Q: What does r2SCAN+SOC give for orthorhombic ZnAsP [I212121]?
A: The average volume per atom is 20 Å³ per atom.

Q: What does r²SCAN give for hexagonal CsCdP [P-6m2]?
A: The average volume per atom is 33 Å³ per atom.

Task: estimate the vdW-DF3-opt1 result for Ba6ZrSe2S6 [Fm-3m].
Answer: average volume per atom 33 Å³ per atom

Q: What does revTPSS give for tetragonal zircon bismuth vanadate [I41/amd] (-0.8% (001) biaxial strain)?
A: The average volume per atom is 14 Å³ per atom.
Measurements on unstrained BiVO4 (I41/amd) find a volume of 14.63 Å³/atom (diffraction).

Task: estimate the rVV10 result for monoclinic HfSnZrSe5Te [Cm].
Answer: average volume per atom 28 Å³ per atom

Task: estimate the PBEsol result for cubic WMnFeAl [F-43m] (+1% (001) biaxial strain).
Answer: average volume per atom 12 Å³ per atom

Task: estimate the PBEsol result for orthorhombic PdSn.
Answer: average volume per atom 19 Å³ per atom
Experiment gives it a volume of 18.74 Å³/atom (diffraction).

Q: What does HSEsol+SOC give for rhombohedral BaPdZnAl [R3m]?
A: The average volume per atom is 24 Å³ per atom.

Task: estimate the PBEsol result for monoclinic Ga3AlN2As2 [Cm].
Answer: average volume per atom 16 Å³ per atom

Task: estimate the PBEsol result for tetragonal HfPt2Au [P4/mmm].
Answer: average volume per atom 17 Å³ per atom

Task: estimate the PBEsol result for MgPd2Al [P4/mmm].
Answer: average volume per atom 15 Å³ per atom

Q: What does SG4 give for Al2InGa [P4/mmm]?
A: The average volume per atom is 19 Å³ per atom.